First-principles data

TaWS4, sheet, +3% uniaxial strain along the shortest lattice vector | GGA-PBE | calculated band gap: 0.00 eV
rock salt TiN, +1% strain applied along the [110] axis | GFN1-xTB (tight binding) | lowest optical phonon at the zone centre (negative if imaginary): 279.6 cm⁻¹
GeBr4 in P-43m, under biaxial strain of +3% in the (001) plane | HSE06@PBE | calculated smallest direct gap: 3.688 eV
YLu2ScO6 in R3, under biaxial strain of +1% in the (11-20) plane | LAK (remark: doubtful) | hole mass (harmonic mean over directions): 1.261 m_e
Sr3HfTi2O9 in P4/mmm, -2.4% strain applied along the [001] axis | GGA-PBEsol | volume: 12.3 Å³ per atom
eta-AuSn4 in Ccce | GGA-PBE | volume: 26.4 Å³ per atom; vs experiment: AuSn4 (Aea2): volume = 24.84 Å³/atom (diffraction)
Nb5Ti3N8 in P2/m | GGA-PBEsol | shortest distance from Nb to its first shell of neighbours: 2.164 Å | longest distance from Nb to its first shell of neighbours: 2.215 Å
ordered InP0.5As0.5 in P3m1, 12% unlike-species pairs, P3m1 ordering | PET-OMat-S (machine-learned potential) | energy relative to the P3m1 order with 25% unlike pairs: -0.326 meV/atom
ZrSi2C3 in I-4m2 | PET-OMat-S (machine-learned potential) | bulk modulus: 176 GPa
Cd2SeTe in P3m1 | revTPSS | calculated band gap: 0.43 eV
Mn2Fe3Pd7 in Fmmm | PET-OMat-S (machine-learned potential) (remark: not the ground state) | formation energy: -0.11 eV per atom
TiVFe2 in P4/mmm | GGA-PBEsol | formation energy: -0.31 eV per atom
ordered SnS0.75Se0.25 in Cmmm, under biaxial strain of +2.25% in the (001) plane | LDA | energy relative to the unstrained cell: 8.550 meV/atom | mean in-plane stress, positive in tension: 2.487 GPa
Zr3Al3C5 in P6_3/mmc, under biaxial strain of +1% in the (0001) plane | GGA-PBEsol | calculated band gap: 0.00 eV; vs experiment: unstrained Zr3Al3C5 (P63/mmc): band gap = 0 eV (metallic, no gap)
Ga3Al3P5As in Pmm2, +0.5% uniaxial strain along [100] | GGA-PBE | hole mass (harmonic mean over directions): 0.270 m_e | energy relative to the unstrained cell: 0.191 meV/atom | uniaxial stress, positive in tension: 0.624 GPa
weberite-type Na2CuCrF7 in Imma | PBE+U | lattice constant a: 7.239 Å | lattice constant b: 10.49 Å | lattice constant c: 7.601 Å
MoVSn2Se8 in P2/m, at 4 gigapascals | LDA | density of states within about 0.4 eV of the Fermi level: 0.533 states/eV per atom
ZrGa2-type TiAl2, under biaxial strain of -1.2% in the (001) plane | GGA-PBE | lowest optical phonon at the zone centre (negative if imaginary): 227.0 cm⁻¹
TiRu3Al6 in Amm2, +2% biaxial strain in the (010) plane | r2SCAN+rVV10 | calculated band gap: 0.00 eV
ordered AlP0.5As0.5 in R3m | GGA-PBE | calculated smallest direct gap: 2.203 eV
InGaPAs in R3m, (0001)-plane biaxial strain: +2.4%, cell clamped out of plane | GFN1-xTB (tight binding) (remark: without LO-TO splitting) | highest zone-center phonon: 303 cm⁻¹
TiSSe, sheet | r²SCAN (remark: without LO-TO splitting) | highest zone-center phonon: 370 cm⁻¹
Sr2VSnS6 in P-3m1, at 4.5 gigapascals | PET-OMat-S (machine-learned potential) | volume: 21.4 Å³ per atom
CaTi4S8 in R-3m | r2SCAN+rVV10 (remark: doubtful: it includes the strain energy of another functional's geometry) | formation energy: -1.78 eV per atom
Ir4SiPd in P-6m2 | PET-OMat-S (machine-learned potential) (remark: without LO-TO splitting) | highest zone-center phonon: 264 cm⁻¹
In4Ga4As7Sb in Amm2 | GGA-PBEsol | calculated band gap: 0.00 eV
Ge2SbScSe5 in P3m1 | PBE0 | calculated band gap: 1.53 eV
thenardite (Na2SO4), (001)-plane biaxial strain: +4.5%, cell clamped out of plane | RPBE (remark: doubtful) | hole mass (harmonic mean over directions): 7.779 m_e
CsGeI2Br in Pmmm | GGA-PBEsol (remark: without LO-TO splitting) | highest zone-center phonon: 142 cm⁻¹
Co2PI in R-3m | MACE-MPA-0 (machine-learned potential) (remark: without LO-TO splitting) | highest zone-center phonon: 255 cm⁻¹
ordered SnS0.5Se0.5 in Amm2, at 0.5 gigapascals | rVV10 | lattice constant a: 4.253 Å | lattice constant b: 4.229 Å | lattice constant c: 11.78 Å | density: 5.465 g/cm³ | mean distance to the nearest neighbour: 2.693 Å | shortest distance from Sn to its first shell of neighbours: 2.623 Å
MgZnIn4O8 in F-43m | LDA (remark: doubtful: it includes the strain energy of another functional's geometry) | formation energy: -1.91 eV per atom